DFT (PBEsol) gives K4SSe5 in Cm a volume per atom of 29 Å³ per atom.
DFT (PBEsol) predicts that gallium antimonide has a volume per atom of 29 Å³ per atom.
AM05 predicts that Li2TaNbS6 in R3 has a volume per atom of 19 Å³ per atom.
DFT (PBEsol) gives TiZnTe4 in P2/m a volume per atom of 27 Å³ per atom.
DFT (PBEsol) gives Cd2O6SnTi in R3 a volume per atom of 12 Å³ per atom.
PET-OMat-S (machine-learned potential) predicts that cadmium telluride has a volume per atom of 36 Å³ per atom. As measured, it has a volume of 34.01 Å³/atom (diffraction).
DFT (PBEsol) gives MgO2Zn in R-3m a volume per atom of 10 Å³ per atom.
DFT (PBE) gives Mo2Sn6W in C222 a volume per atom of 20 Å³ per atom.
PET-OMAD-S (machine-learned potential) gives Ba2Sb2Zn in Ibam a volume per atom of 35 Å³ per atom. In the lab, Ba2Sb2Zn (Ibam) shows a volume of 35.37 Å³/atom (200 K, diffraction).
PET-MAD-S 1.6+D3(BJ) (machine-learned potential) predicts that β-tin nitride has a volume per atom of 17 Å³ per atom.
DFT (PBE) gives hafnium silicate in P21/c a volume per atom of 10 Å³ per atom. In experiments on HfSiO4 (I41/amd), the volume is 10.73 Å³/atom (diffraction).
DFT (PBE) gives palladium diselenide in Pa-3 a volume per atom of 21 Å³ per atom. In the lab, PdSe2 (Pbca) shows a volume of 21.20 Å³/atom (diffraction).
DFT (PBEsol) gives TiSb2 in I4/mcm a volume per atom of 21 Å³ per atom. Experimentally, it has a volume of 21.51 Å³/atom (293 K, diffraction).
DFT (PBE) gives Cd2HfO4 in Pbam a volume per atom of 13 Å³ per atom.
DFT (PBE) predicts that sodium tantalate in Cmcm has a volume per atom of 17 Å³ per atom. As measured, NaTaO3 (Pnma) has a volume of 11.74 Å³/atom (diffraction).
DFT (PBEsol) predicts that AlAsPTl in P3m1 has a volume per atom of 25 Å³ per atom.
DFT (PBEsol) gives Nb5Te4 in I4/m a volume per atom of 21 Å³ per atom. Measurements on Nb5Te4 (I4/m) find a volume of 21.63 Å³/atom (diffraction).
DFT (PBE) predicts that AuCuSn2 in P-6m2 has a volume per atom of 22 Å³ per atom.
PET-OMAD-S (machine-learned potential) predicts that CdZn5TeS2Se3 in Cm has a volume per atom of 23 Å³ per atom.
DFT (LDA) predicts that LaO6ScY2 in R3 has a volume per atom of 14 Å³ per atom.
rev-vdW-DF2 predicts that AlGe2SbSe5 in P3m1 has a volume per atom of 23 Å³ per atom.
DFT (PBEsol) gives In3AlGaP3As2 in Cm a volume per atom of 25 Å³ per atom.
DFT (PBE) gives In4TeS3 in Pm a volume per atom of 29 Å³ per atom.
DFT (PBEsol) gives O4SnZr in Cmmm a volume per atom of 13 Å³ per atom.
r2SCAN+D3(BJ) gives gallium telluride in R3m a volume per atom of 30 Å³ per atom. Experimentally, GaTe (C2/m) has a volume of 29.94 Å³/atom (diffraction).
PET-OMAD-S (machine-learned potential) gives CdTe2Zn in P3m1 a volume per atom of 31 Å³ per atom.
DFT (PBE) predicts that lanthanum copper oxysulfide in P4/nmm has a volume per atom of 17 Å³ per atom. When LaCuOS (P4/nmm) is measured, the volume is 17.00 Å³/atom (diffraction).
DFT (r2SCAN) gives As2HgO6 in P-31m a volume per atom of 12 Å³ per atom. In experiments on it, the volume is 11.28 Å³/atom (293 K, diffraction).
DFT (PBEsol) gives AlN3Sc2 in Immm a volume per atom of 10 Å³ per atom.
DFT (r2SCAN) predicts that C2NbTa in R-3m has a volume per atom of 11 Å³ per atom.
DFT (PBEsol) gives L12 AuPd3 in Pm-3m a volume per atom of 15 Å³ per atom.
PW91 gives rock-salt sodium fluoride in Fm-3m a volume per atom of 13 Å³ per atom. Experiment gives it a volume of 12.44 Å³/atom (303 K, diffraction).